{"compound": "hexagonal TaSi2", "method": "DFT (PBEsol)", "remark": "without LO-TO splitting", "highest-frequency Γ mode without LO–TO splitting [1/cm]": 410}
{"compound": "Y4O", "space_group": "Pm-3m", "method": "DFT (PBEsol)", "calculated band gap [eV]": 0.00}
{"compound": "τ-MnAl", "method": "BEEF-vdW", "magnetic moment per atom [Bohr magnetons per atom]": 1.18}
{"compound": "β-Mg2Si", "system": "+2% uniaxial strain along [111], other dimensions held", "method": "vdW-DF3-opt2", "elastic strain energy [meV per atom]": 2.868, "axial stress under uniaxial loading (tensile positive) [GPa]": 2.156}
{"compound": "Zr4PtCu", "space_group": "I422", "method": "DFT (r2SCAN)", "lattice constant a [Å]": 6.686, "lattice constant c [Å]": 5.271, "density [g/cm^3]": 8.788, "avg. NN distance r_NN [Å]": 2.772}
{"compound": "Ca1 O3 Pd1", "space_group": "P6_322, no. 182", "method": "r2SCAN+D3(BJ)", "remark": "without LO-TO splitting", "highest-frequency Γ mode without LO–TO splitting [1/cm]": 622}
{"compound": "Li1 Ni1 Pb1 Sc1", "space_group": "F-43m, no. 216", "method": "MACE-MPA-0+D3(BJ) (machine-learned potential)", "longitudinal wave velocity of the polycrystalline aggregate [km/s]": 4.838, "transverse acoustic velocity v_T in polycrystalline form [km/s]": 2.848, "Θ_D (elastic) [K]": 376.1}
{"compound": "L12 ZrRh3", "system": "+2.4% biaxial strain in the (111) plane", "method": "SCAN", "calculated band gap [eV]": 0.00}
{"compound": "β-TeO3", "system": "at 4 GPa", "method": "DFT (r2SCAN)", "relative volume variation [%]": -3.418}
{"compound": "ScPS4", "space_group": "P-1", "method": "vdW-DF3-opt1", "ΔH_f [eV per atom]": -1.09}
{"compound": "Al4 As1 P1 Sb2", "space_group": "Amm2, no. 38", "method": "TASK", "remark": "doubtful", "average electron effective mass [m_0]": 0.27}
{"compound": "Nb3 Ta4 W1", "space_group": "P4/mmm, no. 123", "method": "hybrid DFT (HSE06)", "calculated band gap [eV]": 0.00}
{"compound": "RbYS2", "space_group": "P-3m1", "method": "sX-LDA", "calculated band gap [eV]": 2.88, "measured": "RbYS2 (R-3m): optical gap 4.04 eV (at room temperature, from photoluminescence excitation spectra, on an Eu-doped single crystal)"}
{"compound": "Sr2FeO2F2", "space_group": "I4/mmm", "system": "-2.4% uniaxial strain along [110]", "method": "DFT (r2SCAN)", "density of states within about 0.2 eV of the Fermi energy [states/eV per atom]": 0.134, "spin polarization ratio near the Fermi energy [%]": -60.06, "maximum spin magnetic moment on a single atom [μB]": 3.292, "elastic strain energy [meV per atom]": 5.102}
{"compound": "Br1 I3 In2 K1 Na1", "space_group": "Pm, no. 6", "method": "PET-OMAD-S (machine-learned potential)", "VRH shear modulus G [GPa]": 5.92, "modulus of elasticity (Hill average) [GPa]": 15.64, "highest phonon frequency at q = 0 for the cell used in the calculation [1/cm]": 134.3, "ΔH_mix relative to KNaIn2I4 (P2/m) and KNaIn2Br4 (P2/m) [meV per atom]": 6.752, "isotropic Poisson ratio (VRH)": 0.320, "longitudinal wave velocity of the polycrystalline aggregate [km/s]": 2.326}
{"compound": "Be1 Cd1 O2", "space_group": "I-42d, no. 122", "system": "at 12 GPa", "method": "DFT (LDA)", "calculated band gap [eV]": 1.62}
{"compound": "Cl1 I3 In1 Na1 Rb2", "space_group": "Pm, no. 6", "method": "PET-MAD-S 1.6 (machine-learned potential)", "ΔH_f [eV per atom]": -1.53}
{"compound": "Al1 Ga1 Mg1 O4", "space_group": "R3m, no. 160", "method": "TASK", "calculated band gap [eV]": 4.96}
{"compound": "Cu4 Ti3", "space_group": "I4/mmm, no. 139", "system": "+1% biaxial strain in the (001) plane", "method": "DFT (PBEsol)", "density of states within about 0.2 eV of the Fermi energy [states/eV per atom]": 0.540, "spin polarization ratio near the Fermi energy [%]": 4.01, "maximum spin magnetic moment on a single atom [μB]": 0.238, "elastic strain energy [meV per atom]": 1.804, "⟨σ_∥⟩ (tension positive) [GPa]": 2.204, "measured": "unstrained Cu4 Ti3 (I4/mmm): ordered moment 0.17 μB (single crystal, for Ti, 5 K, single-crystal neutron diffraction)"}
{"compound": "Ag1 Pt5 Si1", "space_group": "P4/mmm, no. 123", "method": "DFT (r2SCAN)", "phonon-limited basal-plane resistivity at 300 K [micro-ohm cm]": 12.76, "e-ph resistivity at 300 K (I ∥ c) [micro-ohm cm]": 15.01, "λ": 0.434, "mean free path of electrons at 300 K [nm]": 7.794}
{"compound": "Hf1 Mg1 Sc2", "space_group": "P4/mmm, no. 123", "method": "DFT (PBEsol)", "remark": "without LO-TO splitting", "highest-frequency Γ mode without LO–TO splitting [1/cm]": 242}
{"compound": "Al1 As1 B1 Ga1 In1 Sb3", "space_group": "Pm, no. 6", "method": "hybrid DFT (HSE06)", "ΔH_f [eV per atom]": 0.01}
{"compound": "Al1 Ga2 In3 P6", "space_group": "C222, no. 21", "system": "on the lattice of In3Ga2AlAs6", "method": "r2SCAN+D3(BJ)-ATM", "calculated band gap [eV]": 1.03}
{"compound": "Sn2S3Te", "space_group": "Pm", "system": "on the lattice of W2S3Te", "method": "optPBE-vdW", "density of states within about 0.2 eV of the Fermi energy [states/eV per atom]": 0.416}